In the lab, unstrained BaSiN2 (Cmce) shows a band gap of 4.1 eV (powder, diffuse reflectance). PBE gives BaSiN2 (Cmce) (-1% uniaxial strain along [010]) a calculated smallest direct gap of 3.019 eV.
rev-vdW-DF2 gives GeTiO3 (R-3) (biaxially strained by -1% in the (0001) plane) a hole mass (harmonic mean over directions) of 0.599 m_e, an energy relative to the unstrained cell of 2.389 meV/atom and a mean in-plane stress, positive in tension of -2.501 GPa.
PBEsol predicts that Zr3As (P63/mmc) has a calculated band gap of 0.00 eV.
revPBE gives Pt2Ni2GeSi3 (Pm) (+0.8% biaxial strain in the (001) plane) a density of states within about 0.2 eV of the Fermi level of 0.331 states/eV per atom.
In the lab, K2PtCl4 (P4/mmm) shows a highest zone-centre phonon of 333 cm⁻¹ (powder, Raman). r²SCAN predicts that potassium tetrachloroplatinate(II) (K2PtCl4) (P4/mmm) (remark: without LO-TO splitting) has a top optical phonon of 329 cm⁻¹.
PBEsol predicts that cubic perovskite potassium lead tribromide (Pm-3m) has a calculated band gap of 1.43 eV.
PBEsol predicts that PbGaCu6 (Pmm2) ([100] axis strained uniaxially by -3%) has a lattice constant a of 4.086 Å, a lattice constant b of 5.686 Å, a lattice constant c of 4.667 Å, a density of 10.08 g/cm³, a mean distance to the nearest neighbour of 2.540 Å and a shortest distance from Ga to its first shell of neighbours of 2.538 Å.
r²SCAN gives VW3MoC4N (Cm) a volume of 10.1 Å³ per atom.
HSE06 predicts that Cd2HgS2Se (P3m1) (+1.6% biaxial strain in the (0001) plane, other dimensions held) has a calculated smallest direct gap of 0.823 eV.
LDA gives Zr4CdSnC2 (P-6m2) an energy of formation of -0.75 eV per atom.
r²SCAN gives HfVCN (P4/mmm) (biaxially strained by +2% in the (001) plane) (remark: doubtful) a spin polarisation near the Fermi level of 61.92 % and a largest spin moment on one atom of 1.554 μB.
LDA predicts that Pd3FeMn2 (Cmmm) (remark: doubtful) has a volume of 12.8 Å³ per atom.
PBE+D3(BJ) predicts that Sb2PI (P3m1) (at a pressure of 4.5 GPa) has a density of states within about 0.4 eV of the Fermi level of 0.392 states/eV per atom.
PBE+D3(BJ) predicts that ordered MoS0.25Se1.75 (P3m1) (+1% equibiaxial strain in (0001), other strain components zero) has a calculated band gap of 0.52 eV.
PBE+D3(BJ) predicts that CrI2 (P21) (remark: doubtful: the gap is so narrow that the bands may be inverted) has a mean electron mass of 0.85 electron masses.
AM05 predicts that Cu4Ru (R-3m) (in the NiCu4 lattice) has a density of states within about 0.2 eV of the Fermi level of 0.631 states/eV per atom.